DFT results

According to PET-OMat-S (machine-learned potential), Ga3Al2N5 (R3m) (+0.75% biaxial strain in the (0001) plane) has a ΔE vs. the undeformed cell of 1.686 meV per atom and a ⟨σ$_{∥}$⟩ (tension positive) of 3.148 GPa.
According to vdW-DF-C09, L10 NiFe (P4/mmm) has a magnetic moment of 1.63 μB per atom. Experiment gives NiFe (alloy, Fm-3m) a saturation moment per atom of 1.64 μB (magnetic induction).
At the PBEsol level, InGa2As3 (P3m1) (+1.6% biaxial strain in the (10-10) plane) shows a ΔE vs. the undeformed cell of 4.528 meV per atom and a ⟨σ$_{∥}$⟩ (tension positive) of 1.927 GPa.
At the LDA level, V$_{2}$PBr (Amm2) shows an electronic density of states near the Fermi level (within about 0.4 eV) of 0.911 states/eV per atom and a largest on-site spin moment of 1.330 μB.
According to PBEsol, ordered AlP$_{0.6}$As$_{0.4}$ (R3m) has an electron effective mass m* of 0.32 m_e.
According to PET-OMat-S (machine-learned potential), Ni$_{3}$PdSi$_{4}$ (Pm) (biaxial ε$_{∥}$ = +1.5%, (001) plane) has a ΔE vs. the undeformed cell of 3.788 meV per atom and a ⟨σ$_{∥}$⟩ (tension positive) of 3.132 GPa.
According to r²SCAN, GeSi$_{2}$O$_{6}$ (C2) (biaxial ε$_{∥}$ = +1%, (001) plane) has an electron effective mass m* of 0.52 m_e.
According to r²SCAN, ordered Cd$_{0.2}$Hg$_{0.8}$S (Imm2) has a crystal density of 6.860 g cm⁻³, an average nearest-neighbor distance of 2.561 angstrom, a cell length a of 4.195 angstrom, a length of lattice vector b of 20.95 angstrom, a unit-cell edge length c of 5.921 angstrom and a mean bond length between the S site and its 4 nearest neighbours of 2.566 angstrom.